Calculated properties

HSE06+D3(BJ) run on 4H-tin(IV) sulfide (P63mc), pressure: 2 GPa finished: calculated band gap = 1.93 eV [experiment: SnS2 (4-layer polytype, P63mc) at ambient pressure: band gap = 2.22 eV (optical absorption)]
PBEsol+SOC run on magnesium sodium tin selenide (MgNa2SnSe4) (I-4), keeping the MgAg2SnSe4 lattice finished: calculated band gap = 1.89 eV